First-principles data

[DFT-PBEsol] Mg3Na2P2S [P4/mmm]: formation energy = -0.58 eV per atom
[DFT-PBEsol] brannerite V2CdO6, (010) in-plane biaxial strain of +3%, no out-of-plane cell relaxation: calculated smallest direct gap = 2.357 eV
[rigid-ion Morse (force field)] low quartz (SiO2), -1.2% biaxial strain parallel to (10-10): volume = 12.4 Å³ per atom; vs experimental value: unstrained SiO2 (P3221): volume = 13.03 Å³/atom (diffraction)
[SevenNet-0 (machine-learned potential)] OsZrCa3O7 [I4mm]: volume = 14.0 Å³ per atom
[PET-OMat-S (machine-learned potential)] ZrAs [P63/mmc], atoms initially in the NiAs-type arrangement: volume = 21.0 Å³ per atom
[PBE+D3(BJ)] TaMoS2Te2 [P-6m2]: formation energy = -0.73 eV per atom
[MACE-MPA-0 (machine-learned potential)] Pt2Mn5Re [Amm2], under uniaxial strain of -1.6% in the [001] direction: energy relative to the unstrained cell = 2.236 meV/atom, uniaxial stress, positive in tension = -3.305 GPa
[DFT (r2SCAN)] Cd2NF [P-3m1], in the Ca2NF lattice: density of states within about 0.2 eV of the Fermi level = 0.157 states/eV per atom, mean Fermi velocity = 1.940 10⁵ m/s
[DFT-PBE] V2Ba2LiGe [Fddd]: largest spin moment on one atom = 0.000 μB
[r²SCAN+rVV10] cuprite-type Ag2O [Pn-3m]: volume = 17.6 Å³ per atom; vs experimental value: volume = 17.50 Å³/atom (diffraction)
[DFT-PBE] fcc Al, +2% biaxial strain parallel to (001): volume = 16.9 Å³ per atom; vs experimental value: unstrained Al (Fm-3m): volume = 16.41 Å³/atom (diffraction)
[DFT-PBEsol] monoclinic NaOH, +2% biaxial strain parallel to (001): volume = 10.7 Å³ per atom; vs experimental value: unstrained NaOH (P21/m): volume = 10.98 Å³/atom (diffraction)
[SevenNet-0 (machine-learned potential)] WTi2CrN4 [P-3m1] (remark: not the ground state): formation energy = -0.98 eV per atom
[DFT (r2SCAN)] WP [P-6m2]: formation energy = -0.43 eV per atom
[GFN1-xTB (tight binding)] BAs [P-6m2]: calculated smallest direct gap = 0.485 eV; vs experimental value: BAs (zinc blende, F-43m): smallest direct gap = 4.12 eV (300 K, spectroscopic ellipsometry)
[PET-OMat-S (machine-learned potential)] In3PAs2 [P3m1], under uniaxial strain of -1% in the [0001] direction (remark: without LO-TO splitting): highest zone-center phonon = 295 cm⁻¹
[MACE-MPA-0 (machine-learned potential)] ordered Rb0.5Li0.5NbO3 [R3]: bulk modulus = 43 GPa
[PET-MAD-S 1.6 (machine-learned potential)] NaAgCl2 [R-3m]: bulk modulus = 36 GPa
[rigid-ion Morse (force field)] ordered Mg0.5Zn0.5O [Pmc21], under uniaxial strain of -1.6% in the [100] direction: lowest optical phonon at the zone centre (negative if imaginary) = 91.56 cm⁻¹
[DFT-PBEsol] ZnK3H5 [I4/mcm], +1.5% biaxial strain parallel to (001): energy relative to the unstrained cell = 0.058 meV/atom, mean in-plane stress, positive in tension = 0.467 GPa
[DFT-PBE] Bi2Cd2AuAg [R3m]: density of states within about 0.2 eV of the Fermi level = 0.366 states/eV per atom
[DFT-PBEsol] Heusler InNi2Mg: lowest optical phonon at the zone centre (negative if imaginary) = 138.7 cm⁻¹
[DFT-PBE] Ni6Ho3Si2 [Im-3m] (remark: 4f levels left out): calculated gap between filled and empty bands at the mesh's k-points, which can be wider than the band gap (0 if under 0.1 eV) = 0.00 eV
[SCAN] Pb3HfZr2O9 [Cmmm]: calculated smallest direct gap = 2.735 eV
[DFT-PBEsol] Sc2InAlN4 [P2/m] (remark: without LO-TO splitting): highest zone-center phonon = 677 cm⁻¹
[DFT-PBE] InTe, 2D sheet, uniaxially strained in-plane by +1%, normal to a shortest lattice vector: calculated band gap = 1.27 eV
[DFT (r2SCAN)] Cd5ZnTe6 [P31m], +1% biaxial strain parallel to (0001): strain normal to the (0001) plane = -0.688 %
[DFT-PBEsol] TiHf2N2O [I4/mmm]: density of states within about 0.2 eV of the Fermi level = 0.461 states/eV per atom
[SevenNet-l3i5 (machine-learned potential)] NbSnPb2O6 [P4/mmm]: lowest optical phonon at the zone centre (negative if imaginary) = -128.3 cm⁻¹
[MACE-MPA-0 (machine-learned potential)] PtNi3Ge4 [R3]: bulk modulus = 125 GPa
[DFT (r2SCAN)] In2SrBaO5 [Cc], +1.5% strain along [100], no Poisson relaxation: calculated smallest direct gap = 1.439 eV
[MACE-MPA-0 (machine-learned potential)] VNb3C3Si [P3m1]: volume = 12.0 Å³ per atom